Computed values

1. AgCu2Sn (space group Pmmn), (100) surface, 6.6 Å film: PBEsol average nearest-neighbour interatomic distance 2.668 Å, vertical distance between the film's topmost and bottommost nuclei 4.880 Å, minimum atomic pair distance r_min 2.562 Å
2. CaAgAs (space group P-62m, No. 189): r²SCAN (remark: doubtful: it includes the strain energy of another functional's geometry) E_form -0.89 eV/atom
3. Na₂LiS₃ (space group Amm2, No. 38): PBEsol (remark: doubtful: the cell and its end members may not have kept one structure) ΔH_mix relative to NaS (P-62m) and LiS (P-62m) 34.52 meV/atom
4. ordered WS₁.₅Se₀.₅ (space group Cm, No. 8), atomically thin sheet, 1 layer: LDA ionisation energy 5.76 eV
5. Li2CdSnS4 (space group Pmn21): PBEsol static dielectric constant κ 8.0
6. ZrBeSi (space group P63/mmc), (11-20) surface, 9.3 Å film: PBE work function φ 4.38 eV
7. Al₃BN₄ (space group P-43m, No. 215): rev-vdW-DF2 cell volume per atom 9.3 Å³/atom
8. InGa₂PAs₂ (11-20) surface (space group P3m1, No. 156), 8.2 Å film: r²SCAN surface energy σ 0.61 J m⁻²
9. ZnSiO3 (space group Imm2), N substituting for O (site 4 of 4), 5.56% N: r²SCAN a 2.753 Å, lattice parameter b 10.85 Å, c lattice constant 5.871 Å, mean distance between the dopant and its 3 nearest neighbours 1.807 Å, relative variation of the volume per atom 0.713 %
10. ordered Zr₀.₇₅Ti₀.₂₅C (space group Pm-3m, No. 221), neutral vacant Zr site, 32-atom cell, from the pure elements: LDA (remark: doubtful: it includes the strain energy of another functional's geometry) formation energy E_f 9.79 eV
11. Hf₂SiAs₃ (space group P-4m2, No. 115), Ge-on-As substitution (8-fold site), 1 in 12: rev-vdW-DF2 mean density of states in a window of roughly ±0.4 eV centred on E_F 0.294 states/eV per atom
12. Fe, (110)-oriented slab, about 8 Å thick: WC mean density of states in a window of roughly ±0.2 eV centred on E_F 1.214 states/eV per atom, spin polarisation near the Fermi level 8.76 %, largest atomic spin magnetic moment 2.539 μB
13. Ga3PAs2 (space group P63mc), (10-10) surface, 3.4 Å film: HSE06@PBE EA 3.09 eV
14. Pb2CdS2Se (space group P3m1), Ga substituting for Cd, 1 in 4: PBE a 4.156 Å, c lattice constant 10.23 Å, mean distance between the dopant and its 6 nearest neighbours 2.798 Å, relative variation of the volume per atom -0.728 %
15. ordered Ge₁.₅Si₁.₅N₄ (space group R-3m, No. 166), Sb-on-Si substitution (6-fold site), 1 in 6: PBEsol a 5.733 Å, c lattice constant 14.11 Å, mean distance between the dopant and its 6 nearest neighbours 2.083 Å, relative variation of the volume per atom 4.843 %
16. ordered Ga₀.₅Al₀.₅N (space group P3m1, No. 156), neutral vacant N site (site 6 of 6), 48-atom cell, from the pure elements: PBEsol formation energy E_f 5.74 eV
17. β-LiAlO₂: PBEsol E_form -2.80 eV/atom; vs experiment: LiAlO2 (P41212): formation enthalpy = -1190 kJ/mol (298 K, Kubaschewski's thermochemical tables)
18. ordered Ga₀.₆Al₀.₄As (100) surface (space group Imm2, No. 44), 4.1 Å film: LDA (remark: doubtful: it includes the strain energy of another functional's geometry) surface energy σ 0.69 J m⁻²
19. ScBiSb2Se3Te3, Sn substituting for Sb (next to 2 Se and 4 Te) in a sheet, 1 in 4: SevenNet-0 (machine-learned potential) energy of substitution -0.33 eV
20. ordered Zr₀.₅Ti₀.₅Si₂ (space group P2₁/m, No. 11), Ta-on-Zr substitution, 1 in 4: r²SCAN mean density of states in a window of roughly ±0.4 eV centred on E_F 0.285 states/eV per atom
21. CoNiAs₂ (11-20) surface (space group P-3m1, No. 164), 5.4 Å film: PBEsol (remark: doubtful: it includes the strain energy of another functional's geometry) surface energy σ 1.54 J m⁻²
22. α-Fe₂O₃ (0001) surface, 8.8 Å film: optB86b-vdW (remark: doubtful: it includes the strain energy of another functional's geometry) surface energy σ 0.65 J m⁻²; vs experiment: Fe2O3 (haematite, R-3c): mean surface energy = 1.357 J/m² (surface free energy in vacuo)
23. Zr₂N (space group P4₂/mnm, No. 136): r²SCAN a 5.415 Å, c lattice constant 3.305 Å, mass per unit volume 6.732 g/cc, average nearest-neighbour interatomic distance 2.271 Å, minimum atomic pair distance r_min 2.271 Å
24. 6H-ZnS, Al-on-Zn substitution (site 2 of 3), 1 in 18: r²SCAN a 3.825 Å, c lattice constant 18.70 Å, mean distance between the dopant and its 4 nearest neighbours 2.278 Å, relative variation of the volume per atom 1.097 %
25. AgInSn (11-20) surface (space group P3m1, No. 156), 6.9 Å film: r²SCAN work function φ 4.11 eV
26. ordered In₀.₈Ga₀.₂Sb (010) surface (space group Cm, No. 8), 9.3 Å film: PBE ionisation energy 4.57 eV
27. VNbO₄ (010) surface (space group P2₁/c, No. 14), 4.7 Å film: r2SCAN+D3(BJ) EA 4.87 eV
28. FeCoNi (space group Imm2), (010) surface, 8.7 Å film: LDA work function φ 5.10 eV
29. wurtzite CuCl (11-20) surface, 5.7 Å film: PW91 EA 3.38 eV
30. Ti₂NbMoN₄ (space group P-3m1, No. 164): PBE mean density of states in a window of roughly ±0.4 eV centred on E_F 0.590 states/eV per atom
31. Zn3Si2GeN6 (space group P31m): r²SCAN a 5.346 Å, c lattice constant 5.245 Å
32. Al4Ga2Se3S3, sheet: PBE (remark: doubtful: the cell and its end members may not have kept one structure) mixing enthalpy ΔH_mix with respect to Al₂SeS and Ga₂SeS in the same 2D structure -12.73 meV/atom